Calculated properties

When Lu2CoRu3 [R-3m] is calculated with r2SCAN meta-GGA, the modulus of rigidity (G) is 48 GPa and the modulus of elasticity in tension is 131 GPa.
We ran r²SCANh on trigonal CaMg₇Zn₄O₁₂ [No. 156] and found that its atomic volume is 9.7 A^3/atom.
We ran DD-r²SCANH with spin-orbit coupling on orthorhombic Cu₂GeTeS₂ [No. 44] and found that its DD-r2SCANH minimum direct gap minus fundamental gap is 0.16 eV.
We ran the study of adsorption in HSE06+D4 (starting from r²SCAN's structures) on the (311̄) facet of monoclinic TiTa₃Nb₆ [No. 11] and found that its H* adsorption energy ΔE_ads (hybrid DFT, HSE06+D4) is -1.25 eV, its adsorption energy E_ads of CH₃ calculated using HSE06 with the D4 dispersion correction is -0.55 eV and its hydrogen adsorption energy minus CH₃ adsorption energy from HSE06 with the D4 dispersion correction is -0.71 eV.
We ran r²SCAN+rVV10 on tetragonal Tl₂HgSiTe₄ [No. 121] and found that its incompressibility is 28 GPa.
We ran r²SCAN+rVV10 on the (101) facet of orthorhombic RuSi₂ [No. 64] and found that its surface energy is 1.93 J/m².
We ran HSE06 hybrid DFT on monoclinic InAlO₃ [No. 12] and found that its calculated band gap is 4.34 eV.
When the (010) facet of orthorhombic TaNb₂Mo₂ [No. 63] is calculated with r2SCAN meta-GGA (remark: on the Nb side of (010), nearest to Nb), the energy barrier for H₂O dissociation from the molecularly adsorbed state (r²SCAN) is 0.18 eV, the energy of dissociatively adsorbed H₂O with adjacent fragments, using the r²SCAN functional is -2.97 eV and the energy of the H₂O dissociation transition state with the r2SCAN functional is -0.432 eV.
When monoclinic Ti₅TaN₆ [No. 12] is calculated with r²SCAN+rVV10, the E_form is -1.90 eV atom⁻¹.
Experiment gives BaZrO3 (Pm-3m) a density of 6.24 g/cm³ (cubic perovskite). We ran r2SCAN meta-GGA on cubic BaZrO₃ and found that its density ρ is 6.17 g cm⁻³, its energy relative to competing phases is -52 meV/atom and its E_coh per atom is 6.83 eV atom⁻¹.
We ran HSE06 hybrid DFT on trigonal ErAgTe₂ [No. 156] and found that its atomic volume is 31.6 A^3/atom.
When Mg15Hf48BiN16 [Fmm2] is calculated with r2SCAN meta-GGA, the modulus of rigidity (G) is 77 GPa and the modulus of elasticity in tension is 191 GPa.
We ran HSE06+D3 on Pb2MgTeO6 [Fm-3m] and found that its net magnetization is 0.00 μB/atom.
We ran r2SCAN meta-GGA on Ca12Ti11Sn(BO3)24 [P-1] and found that its net magnetization is 0.00 μB/atom.
When tetradymite Bi₁₄Te₁₃S₈ [No. 148] is calculated with HSE06+D3, the E_form is -0.31 eV atom⁻¹.
When LuIn3Al8Sb12 [P1] is calculated with HSEsol, the bandgap calculated with spin–orbit coupling (SOC) is 1.44 eV, the density ρ is 4.94 g cm⁻³ and the energy relative to competing phases is 70 meV/atom.
When orthorhombic HfSi₂O₆ [No. 72] is calculated with r2SCAN meta-GGA, the modulus of rigidity (G) is 14 GPa and the modulus of elasticity in tension is 36 GPa.
We ran r2SCAN meta-GGA on tetragonal AgHg₂AlSe₄ [No. 121] and found that its electronic dielectric permittivity εel (r2SCAN meta-GGA) is 8.96.
When the (02-21) surface of L11 PdPt [R-3m] is calculated with r²SCAN+rVV10, the E_vac − EF is 5.39 eV.
When orthorhombic RbAlF₄ [No. 59] is calculated with HSE06 hybrid DFT, the calculated minimum direct band gap is 9.62 eV.
When the (001) facet of monoclinic PbGe₃S₄ [No. 6] is calculated with r²SCAN+rVV10, the surface energy is 0.32 J/m².
As measured, Tl2(SeO3)3 (P21/c) has a volume of 15.23 Å³/atom (120 K, diffraction). We ran r2SCAN meta-GGA on monoclinic Tl₂(SeO₃)₃ [No. 14] and found that its atomic volume is 16.1 A^3/atom.
When orthorhombic Ca₂Ga₃Si [No. 25] is calculated with r²SCAN+rVV10, the E_form is -0.58 eV atom⁻¹.
We ran r2SCAN meta-GGA on a neutral nitrogen monovacancy in rhombohedral CaThN₂ [No. 166] (N-rich limit) and found that its E_form is 3.80 eV.